{"compound": "BaLuB2O6", "space_group": "#148", "method": "PBEsol+SOC", "density of states within about 0.2 eV of the Fermi level [states/eV per atom]": 0.772}
{"compound": "delafossite AgInO2", "space_group": "R-3m", "system": "-3% uniaxial strain along [11-20]", "method": "WC", "energy relative to the unstrained cell [meV/atom]": 5.301, "uniaxial stress, positive in tension [GPa]": -3.874}
{"compound": "Ca2LaSi6", "space_group": "P6/mmm", "method": "PET-OMat-S (machine-learned potential)", "elastic constant C11 [GPa]": 78.36, "elastic constant C12 [GPa]": 85.01, "elastic constant C13 [GPa]": 33.47, "elastic constant C33 [GPa]": 65.92, "elastic constant C44 [GPa]": 37.61}
{"compound": "L10 NiFe", "system": "-1.5% uniaxial strain along [100]", "method": "PBEsol", "remark": "without LO-TO splitting", "top optical phonon [cm-1]": 302}
{"compound": "BaCa3Se4", "space_group": "Pm-3m", "method": "TPSSh", "remark": "doubtful: it includes the strain energy of another functional's geometry", "energy of mixing from BaSe and CaSe in the Fm-3m structure [meV/atom]": 94.00}
{"compound": "Sr2MnO3", "space_group": "Immm", "system": "+0.5% uniaxial strain along [010]", "method": "PBEsol", "lowest optical phonon at the zone centre (negative if imaginary) [cm⁻¹]": 126.0}
{"compound": "Zn2SnSiO6", "space_group": "R3", "method": "SevenNet-0+D3(BJ) (machine-learned potential)", "energy of formation [eV/atom]": -1.90}
{"compound": "CsLiPdF6", "space_group": "#149", "method": "DD-RSH-CAM", "calculated smallest direct gap [eV]": 9.239}
{"compound": "InGaV2O8", "space_group": "#12", "method": "r²SCAN0", "calculated band gap [eV]": 5.83}
{"compound": "Ta10AgAu", "space_group": "#12", "method": "LDA", "remark": "doubtful: it includes the strain energy of another functional's geometry", "energy of mixing from Ta5Au and Ta5Ag in the Cmmm structure [meV/atom]": -1.753}
{"compound": "Be2Zn4Se4STe", "space_group": "#1", "method": "r2SCAN", "lowest optical phonon at the zone centre (negative if imaginary) [cm⁻¹]": 65.76, "mean electronic relative permittivity": 6.221, "long-wavelength refractive index (mean over directions)": 2.494}
{"compound": "Ta2Se3", "space_group": "#11", "system": "+2.4% biaxial strain in the (100) plane", "method": "PBEsol", "density of states within about 0.2 eV of the Fermi level [states/eV per atom]": 0.443, "energy relative to the unstrained cell [meV/atom]": 12.23, "mean in-plane stress, positive in tension [GPa]": 3.922}
{"compound": "ordered Mg0.25Cd0.75", "space_group": "#221", "method": "PET-OMAD-S (machine-learned potential)", "shear modulus (Hill average) [GPa]": 10.30, "Young's modulus (Hill average) [GPa]": 29.03, "elastic constant C11 [GPa]": 75.27, "elastic constant C12 [GPa]": 41.64, "elastic constant C44 [GPa]": 7.34, "Poisson's ratio (Hill average)": 0.408, "observed": "Mg0.25Cd0.75 (P63/mmc): shear modulus 11 GPa (Voigt average from measured stiffnesses)"}
{"compound": "Ga2Se2Te", "space_group": "#109", "system": "+0.5% uniaxial strain along [001]", "method": "PBEsol", "static permittivity": 10.0}
{"compound": "Pb3CdSe2Te2", "space_group": "#160", "method": "PBEsol", "remark": "doubtful", "mean electron mass [m_e]": 0.20}
{"compound": "Ca2ZnNi2", "space_group": "#71", "system": "on the lattice of Ca2MgNi2", "method": "HSE06", "remark": "without LO-TO splitting", "top optical phonon [cm-1]": 206}
{"compound": "BaCaZn2Sn2", "space_group": "P-3m1", "method": "PET-OMat-S (machine-learned potential)", "shear modulus (Hill average) [GPa]": 23.47, "Young's modulus (Hill average) [GPa]": 57.78, "elastic constant C11 [GPa]": 87.28, "elastic constant C12 [GPa]": 18.12, "elastic constant C13 [GPa]": 26.88, "elastic constant C33 [GPa]": 34.03}
{"compound": "K2Na2MgZn3P4", "space_group": "#42", "system": "+2% uniaxial strain along [100]", "method": "HSE06", "volume [Å³/atom]": 22.0}
{"compound": "MnZnCl2", "space_group": "#12", "system": "on the lattice of MnHgCl2", "method": "r2SCAN", "net moment [μB/atom]": 0.00}
{"compound": "CuSnSb", "space_group": "#31", "method": "PBEsol", "remark": "without LO-TO splitting", "top optical phonon [cm-1]": 214}
{"compound": "MgSiO3 (magnesium metasilicate)", "space_group": "#12", "system": "+0.8% biaxial strain in the (001) plane", "method": "r2SCAN", "energy relative to the unstrained cell [meV/atom]": 1.066, "mean in-plane stress, positive in tension [GPa]": 2.544}
{"compound": "Sr2N2F", "space_group": "#15", "method": "PET-MAD-S 1.6 (machine-learned potential)", "lowest optical phonon at the zone centre (negative if imaginary) [cm⁻¹]": 104.0}
{"compound": "LiScAuTl", "space_group": "#216", "method": "AM05", "volume [Å³/atom]": 18.2}
{"compound": "TiSnS4", "space_group": "#82", "method": "PBEsol", "elastic Debye temperature [K]": 194.1}
{"compound": "Y2AuCuGe2", "space_group": "#156", "method": "PET-OMAD-S (machine-learned potential)", "remark": "without LO-TO splitting", "top optical phonon [cm-1]": 218}
{"compound": "Pb3HgSn2Te6", "space_group": "#38", "method": "r²SCAN+SOC", "remark": "doubtful: it includes the strain energy of another functional's geometry", "energy of formation [eV/atom]": -0.29}
{"compound": "Ir4PdAuZn6", "space_group": "#139", "system": "-1% uniaxial strain along [001]", "method": "r2SCAN", "lowest optical phonon at the zone centre (negative if imaginary) [cm⁻¹]": 68.72}
{"compound": "NbPt2", "space_group": "Immm", "system": "+1.6% biaxial strain in the (001) plane", "method": "optB88-vdW", "volume [Å³/atom]": 16.5, "observed": "unstrained NbPt2 (Immm): volume 15.60 Å³/atom (diffraction)"}
{"compound": "Cd2Ge2P3As", "space_group": "C2", "method": "SevenNet-l3i5+D3(BJ) (machine-learned potential)", "energy of formation [eV/atom]": -0.06}
{"compound": "LiIn2BiI6", "space_group": "#146", "method": "TPSS", "remark": "doubtful: it includes the strain energy of another functional's geometry", "energy of formation [eV/atom]": -0.70}
{"compound": "CrB-type vanadium monoboride", "method": "PBEsol", "transverse speed of sound in a polycrystal [km/s]": 6.522, "elastic Debye temperature [K]": 1032}
{"compound": "cubic perovskite BaNbO3", "space_group": "#221", "method": "LDA", "bulk modulus [GPa]": 200}